Within LDA, BiBr3 (space group P6322) (-4.5% biaxial strain in the (0001) plane, other dimensions held) is found to have an orientationally averaged effective hole mass (harmonic average) of 4.188 m_e, a strain energy Es of 34.86 meV per atom and a mean in-plane stress σ∥ (positive = tensile) of -4.475 GPa.
Within RPBE, W7Ta (space group C2/m) is found to have an average volume per atom of 16.4 Å³ per atom.
elpasolite K2LiScF6 (space group Fm-3m) (pressure: 6 GPa) was studied in LDA, where its average volume per atom equals 11.5 Å³ per atom.
Within MACE-MPA-0 (machine-learned potential), InAlO3 (space group R3) (-0.5% biaxial strain in the (0001) plane) is found to have an average volume per atom of 11.5 Å³ per atom.
CdHgSe2 (space group P3m1) (+0.5% (0001) biaxial strain) was studied in HSE06, where its calculated minimum direct band gap equals 0.577 eV.
Ba2ZrTiO6 (space group Fm-3m) (-1.2% uniaxial strain along [001]) was studied in rigid-ion Morse (force field), where its average volume per atom equals 13.7 Å³ per atom.
BaTaAu4Al4 (space group P4mm) was studied in PET-OMat-S (machine-learned potential) (remark: without LO-TO splitting), where its highest optical phonon frequency at Γ equals 418 cm-1.
Within PBE, InAlPAs (space group P3m1) (-0.8% (0001) biaxial strain) (remark: without LO-TO splitting) is found to have a highest optical phonon frequency at Γ of 372 cm-1.
Within PBE+D3(BJ), ZrI4 (space group P2/c) (-1.2% [100] uniaxial strain) is found to have a strain energy Es of 0.335 meV per atom and an applied uniaxial stress (σ > 0 for tension) of -0.196 GPa.
Measurements on unstrained TiNBr (Pmmn) find a volume of 18.26 Å³/atom (diffraction). alpha-TiNBr (space group Pmmn) (+0.75% (001) biaxial strain) was studied in PET-OMAD-S+D3(BJ) (machine-learned potential), where its average volume per atom equals 17.2 Å³ per atom.
Within PBE, W2GeSi3 (space group Cm) is found to have a calculated energy band gap of 0.00 eV.
Within r2SCAN, Nb3W3PtAl (space group R3) is found to have a N(E) within ~0.2 eV of EF of 1.123 states/eV per atom.
GaNO4 (space group I-4) was studied in GW (G₀W₀@PBE), where its calculated minimum direct band gap equals 7.540 eV.
Within PW91, Cd2AsCl (space group P3m1) (+2.4% (0001) biaxial strain) is found to have an average volume per atom of 31.5 Å³ per atom.
Within MACE-MPA-0 (machine-learned potential), Fe2Pt3Ni3 (space group P4mm) is found to have a bulk modulus K of 224 GPa.
In experiments on CuGaSe2 (chalcopyrite, I-42d) at ambient pressure, a = 5.618, c = 11.01 Å (298 K) and the density is 5.56 g/cm³. Within PBE, chalcopyrite CuGaSe2 (space group I-42d) (pressure: 4 GPa) is found to have a unit-cell parameter a of 5.564 Å, a unit-cell parameter c of 11.04 Å, a D_calc of 5.658 g/cc, an avg. NN distance rNN of 2.392 Å, a distance from gallium to the closest atom in its first coordination shell of 2.426 Å and a maximum first-shell Ga–neighbour separation r_max of 2.426 Å.
Within PBEsol, HfZrN2 (space group P-6m2) (+1.5% (10-10) biaxial strain) is found to have a unit-cell parameter c of 5.494 Å, a D_calc of 10.46 g/cc, an avg. NN distance rNN of 2.252 Å, a distance from hafnium to the closest atom in its first coordination shell of 2.245 Å, a maximum first-shell Hf–neighbour separation r_max of 2.276 Å and an ε⊥ (normal to the (10-10) plane) of -0.818 %.
As measured, Al0.5In0.5N (alloy, wurtzite, P63mc) has an optical gap of 2.56 eV (film, sputtered on sapphire, degenerate n-type 10^20-10^21 cm-3, Burstein-Moss shifted). Within HSE06, InAlN2 (space group P-4m2) is found to have a calculated energy band gap of 2.26 eV.
Ruddlesden-Popper Ba2SnO4 (space group I4/mmm) (-2.4% (001) biaxial strain) was studied in PBE0@PBE, where its calculated energy band gap equals 4.99 eV.
Within PBEsol, purple plague (AuAl2) (space group Fm-3m) (+0.8% [001] uniaxial strain) (remark: without LO-TO splitting) is found to have a highest optical phonon frequency at Γ of 271 cm-1.
Within MACE-MPA-0 (machine-learned potential), Ta5W3C8 (space group R-3m) is found to have a lowest optical phonon frequency at Γ (imaginary shown as negative) of -57.20 cm-1.
BiTaSe4 (space group P-6m2) (-3% (0001) biaxial strain) was studied in rev-vdW-DF2, where its N(E) within ~0.2 eV of EF equals 0.803 states/eV per atom.
HgIn (space group R-3m) (-0.75% (0001) biaxial strain) was studied in rSCAN, where its N(E) within ~0.2 eV of EF equals 0.426 states/eV per atom and its mean magnitude of the group velocity on the Fermi surface equals 12.42 10⁵ m/s.
Within PBEsol, Pb11Bi (space group Pmm2) (uniaxial strain ∥ [001]: +1.6%, transverse dimensions constant) (remark: doubtful) is found to have a N(E) within ~0.4 eV of EF of 0.474 states/eV per atom.
Within PBE+D3(BJ), LiAlTe2 (space group R3m) is found to have an average volume per atom of 28.4 Å³ per atom.
RbKCo2O4 (space group P-1) was studied in r2SCAN, where its largest local magnetic moment (spin contribution) equals 2.780 μB.
Within PBE, TiCoGe (space group P-62m) (-1.5% biaxial strain in the (0001) plane) (remark: doubtful: the average over energy may be far from the value at the Fermi level itself, and can even change the other way) is found to have a N(E) within ~0.2 eV of EF of 0.765 states/eV per atom and a spin polarisation near the Fermi level of 6.04 %.
CuNi (space group P-6m2) (at 7.5 GPa) was studied in EAM (force field), where its average volume per atom equals 11.0 Å³ per atom.
In the lab, unstrained Sr2RuO4 (K2NiF4 type, I4/mmm) shows a = 3.871, c = 12.702 Å and a density of 5.911 g/cm³. layered perovskite Sr2RuO4 (space group I4/mmm) (+0.8% (001) biaxial strain) was studied in PBE, where its unit-cell parameter a equals 3.912 Å, its unit-cell parameter c equals 12.81 Å, its D_calc equals 5.762 g/cc, its avg. NN distance rNN equals 2.130 Å, its distance from strontium to the closest atom in its first coordination shell equals 2.438 Å and its maximum first-shell Sr–neighbour separation r_max equals 2.773 Å.
Within PBEsol, Ge7Si3 (space group R3m) (+1.5% biaxial strain in the (0001) plane) is found to have an average volume per atom of 22.6 Å³ per atom.
As measured, KCl (rock salt, Fm-3m) at ambient pressure has a band gap of 8.7 eV (mostly low-temperature values). rock-salt KCl (space group Fm-3m) (pressure: 4 GPa) was studied in GW (G₀W₀@PBE), where its calculated energy band gap equals 8.56 eV.
B2AsSb (space group P-4m2) (+1% (001) biaxial strain) was studied in MACE-MPA-0+D3(BJ) (machine-learned potential), where its lowest optical phonon frequency at Γ (imaginary shown as negative) equals 128.6 cm-1.